Computed values

Task: estimate the r²SCAN+rVV10 result for rhombohedral Ge2C3 in R3m, No. 160 (-0.75% biaxial strain in the (0001) plane).
Answer: V/N 11.0 Å³/atom

Task: estimate the r²SCAN result for SnPS3 in Pc.
Answer: directionally averaged hole effective mass (harmonic mean) 0.749 m0

Q: What does r²SCAN give for Mg2Cd2S3Se in Cmmm (remark: doubtful)?
A: The directionally averaged hole effective mass (harmonic mean) is 0.370 m0.

Task: estimate the BLYP result for tetragonal LiLaTi2O6 in I-42m, No. 121.
Answer: formation enthalpy -3.20 eV atom⁻¹

Q: What does r²SCAN give for tetragonal HfZrO4 (HZO) in I-4m2, No. 119 (+3% shear strain between [110] and [001]) (remark: without LO-TO splitting)?
A: The ω_max(Γ) is 637 1/cm.

Task: estimate the PBE+U result for AgCrO2 in C2/m (+1.5% biaxial strain in the (010) plane).
Answer: magnetic moment per atom 0.00 μB/atom

Experimentally, unstrained CuI (F-43m) has a volume of 27.74 Å³/atom (diffraction).
Q: What does PBE+D3(BJ) give for CuI in P3m1 (-1% biaxial strain in the (0001) plane)?
A: The V/N is 25.4 Å³/atom.

Q: What does HSE06 give for LiCrPBr in P3m1 (+3% biaxial strain in the (0001) plane)?
A: The computed band gap Eg is 1.13 eV.

Q: What does SevenNet-0 (machine-learned potential) give for monoclinic Nb3AsP2 in Cm, No. 8 (Cm order with 50% unlike pairs)?
A: The V/N is 16.9 Å³/atom.

Experimentally, Al0.5In0.5P (alloy, F-43m) has a smallest direct gap of 2.61 eV (film, 6e+17 carriers per cm³, p-type cladding layer in laser structure, photoreflectance).
Task: estimate the PBE+D3(BJ) result for CuPt-ordered InAlP2 in R3m.
Answer: computed band gap Eg 1.39 eV

Q: What does PBE give for trigonal HfSiC2 in P3m1, No. 156 (+1.5% biaxial strain in the (0001) plane)?
A: The unit cell dimension a is 3.364 Å, the length of lattice vector c is 16.58 Å, the mass density is 7.071 g/cm³, the average distance from each atom to its closest neighbor is 2.004 Å, the smallest first-neighbour distance of silicon is 1.887 Å and the distance from silicon to the furthest atom in its first coordination sphere is 2.034 Å.

Q: What does PBE+U give for tetragonal RbK2Fe2F7 in I4/mmm, No. 139?
A: The unit cell dimension a is 4.269 Å and the length of lattice vector c is 21.32 Å.